r2SCAN meta-GGA run on Mg₂CdZnSe₄ [I-42m, tetragonal] finished: low-frequency dielectric constant = 8.1
DFT (PBEsol) run on Sb₂ZrO₅ [Cmc2₁, orthorhombic] finished: low-frequency dielectric constant = 22.3
PET-OMAD-S+D3(BJ) (machine-learned potential) run on HgZn₄SSe₄ [I-4m2, tetragonal] finished: bulk elastic modulus = 68 GPa
r2SCAN meta-GGA run on L21 TiCo₂Al finished: magnetization M = 0.25 Bohr magnetons per atom; vs observed: saturation moment per atom = 0.177 μB (L2_1)
DFT (PBEsol) run on Pb₂Sn₂SeTe₃ [R3m, rhombohedral] finished: polycrystalline shear modulus in the Voigt-Reuss-Hill approximation = 29.35 GPa, E_Hill = 73.05 GPa, elastic constant C11 = 85.31 GPa, elastic constant C12 = 21.46 GPa, elastic constant C13 = 36.55 GPa, elastic constant C33 = 68.81 GPa
OFR2 run on GaAl5P5As [Cm] finished: formation energy per atom = -0.61 eV/atom
rVV10 run on VTaCSe₂ [P3m1, trigonal], (11-20) biaxial strain, ε∥ = +1.5%, ε⊥ = 0 finished: D(E) averaged from about 0.2 eV below to about 0.2 eV above EF = 0.258 states/eV per atom, strain-induced change in total energy = 3.861 meV atom⁻¹, average in-plane stress (tensile positive) = 2.352 GPa
PET-MAD-S 1.6 (machine-learned potential) run on Zr4B2SnGe [P-6m2] finished: formation energy per atom = -0.64 eV/atom
r2SCAN meta-GGA run on ZrHfN₂ [Pmma, orthorhombic] finished: mean atomic volume = 11.8 A^3/atom
DFT-LDA run on Rb₂PdTeSe [Imm2, orthorhombic] finished: formation energy per atom = -0.86 eV/atom
HSE06 hybrid DFT run on zinc blende MnTe, fixed MgTe cell finished: magnetization M = 2.50 Bohr magnetons per atom
DFT (PBEsol) run on NaCaLaCl6 [P3] (remark: without LO-TO splitting) finished: ω_max(Γ) = 237 cm⁻¹
r2SCAN meta-GGA run on AuCu₃Zn₄ [P4/mmm, tetragonal], under +3% shear between [100] and [001] finished: mean nearest-neighbour distance = 2.557 Å, shortest bond length from Zn to its first coordination sphere = 2.522 Å, maximum first-shell bond length around zinc = 3.342 Å
DFT (PBEsol) run on Ga₃AlP₂Sb₂ [P3m1, trigonal], [11-20] axis strained uniaxially by +2% finished: D(E) averaged from about 0.2 eV below to about 0.2 eV above EF = 0.054 states/eV per atom, strain-induced change in total energy = 2.691 meV atom⁻¹, uniaxial stress σ (positive in tension) = 1.759 GPa
PET-OMat-S (machine-learned potential) run on HfTiZnCu [P4mm, tetragonal] finished: formation energy per atom = -0.14 eV/atom
vdW-DF-cx run on LaBr2 [R3m], +2.4% biaxial strain in the (0001) plane (remark: doubtful: the average over energy may be far from the value at the Fermi level itself, and can even change the other way) finished: D(E) averaged from about 0.2 eV below to about 0.2 eV above EF = 1.462 states/eV per atom
N12 run on Y₂C₃N₆ [C2/m, monoclinic], +2.4% (001) biaxial strain finished: mean high-frequency relative permittivity = 4.295, zero-frequency electronic refractive index (directional average) = 2.072
DFT-LDA run on ZrNbTi₂N₄ [Pmm2, orthorhombic] (remark: doubtful: it includes the strain energy of another functional's geometry) finished: formation energy per atom = -1.90 eV/atom
HSE12 run on L12 VRh₃, [111] axis strained uniaxially by -0.75% finished: mean atomic volume = 13.1 A^3/atom; vs observed: unstrained VRh3 (Pm-3m): volume = 13.55 Å³/atom (diffraction)
r2SCAN meta-GGA run on GdPdZn2Al [Imm2] finished: formation energy per atom = -0.55 eV/atom
rVV10 run on CrTe₂ [Cmcm, orthorhombic] finished: magnetization M = 0.00 Bohr magnetons per atom; vs observed: CrTe2 (P-3m1): saturation moment per atom = 0.5667 μB
DFT (PBEsol) run on BaPt₃P [P4mm, tetragonal], fixed SrPt₃P cell finished: ab-plane electron-phonon resistivity at 300 K = 50.90 μΩ-cm, e-ph resistivity at 300 K (I ∥ c) = 25.39 μΩ-cm, total EPC strength λ = 0.759, electron MFP at 300 K = 5.094 nm
DFT-LDA run on KHfF₅ [Immm, orthorhombic] finished: formation energy per atom = -3.82 eV/atom
DFT (PBEsol) run on BaAgI₂Br [C2, monoclinic] finished: mean atomic volume = 36.8 A^3/atom